Within DFT-r2SCAN, KSb2(PO4)(SO4)2 in P-1, No. 2 is found to have a volume per atom of 14.3 Å3/atom. TaCO4 in Cmmm, No. 65 was studied in r2SCAN+D4, where its volume per atom equals 15.2 Å3/atom. Ra3Pd2Ag3Tl in P-62m was studied in DFT-r2SCAN, where its volume per atom equals 29.2 Å3/atom. Sr3InN in Pm-3m was studied in DFT (LDA), where its volume per atom equals 27.4 Å3/atom. Within r2SCAN+D4, GaAlN2 in P3m1 is found to have a volume per atom of 10.8 Å3/atom. Within DFT-r2SCAN, NiSeS in P213, No. 198 is found to have a volume per atom of 16.8 Å3/atom. Experimentally, RuAl (Pm-3m) has a volume of 13.39 Å³/atom (diffraction). Within DFT-r2SCAN, CsCl-type ruthenium aluminide is found to have a volume per atom of 13.3 Å3/atom. Within DFT-r2SCAN, Zr6OsBi2 in P-6 is found to have a volume per atom of 23.2 Å3/atom. Ti3N in P6322 was studied in DFT-r2SCAN, where its volume per atom equals 13.9 Å3/atom. Sc2N in R-3m, No. 166 was studied in DFT-r2SCAN, where its volume per atom equals 16.0 Å3/atom. In the lab, BiB3O6 (C2) shows a volume of 11.13 Å³/atom (diffraction). Within DFT-r2SCAN, δ-bismuth triborate is found to have a volume per atom of 8.8 Å3/atom. Within DFT-PBEsol, SrRhPb3 in P-6m2, No. 187 is found to have a volume per atom of 28.3 Å3/atom. Within r2SCAN+rVV10, potassium tetrabromoplatinate(II) in P4/mmm, No. 123 is found to have a volume per atom of 32.5 Å3/atom. Within DFT-r2SCAN, LaC8 in Fmmm, No. 69 is found to have a volume per atom of 11.1 Å3/atom. Hf2TcAl in Fm-3m, No. 225 was studied in DFT-r2SCAN, where its volume per atom equals 18.0 Å3/atom. As measured, Rb3Ta2AsS11 (Cc) has a volume of 25.67 Å³/atom (100 K, diffraction). Rb3Ta2AsS11 in Cc was studied in r2SCAN+rVV10, where its volume per atom equals 25.8 Å3/atom. Within DFT-HSE06, KLi2As in Pmmn, No. 59 is found to have a volume per atom of 23.2 Å3/atom. As measured, HgI (I4/mmm) has a volume of 35.39 Å³/atom (diffraction). Within HSE06+D3, mercurous iodide in R-3m, No. 166 is found to have a volume per atom of 41.4 Å3/atom. Within DFT-HSE06, BaGaSnH in P3m1, No. 156 is found to have a volume per atom of 24.1 Å3/atom. Within r2SCAN+rVV10, Na2CdSe2 in P3m1, No. 156 is found to have a volume per atom of 24.6 Å3/atom. Al4Si9P3 in P-4m2, No. 115 was studied in DFT-PBEsol, where its volume per atom equals 20.5 Å3/atom. Within r2SCAN+rVV10, CeTh2O6 in P-3m1, No. 164 is found to have a volume per atom of 14.1 Å3/atom. Within DFT-HSE06, PdTl6O2 in P-31m is found to have a volume per atom of 24.4 Å3/atom. Within r2SCAN+U, Ni3MnO4 in C2/m, No. 12 is found to have a volume per atom of 9.6 Å3/atom.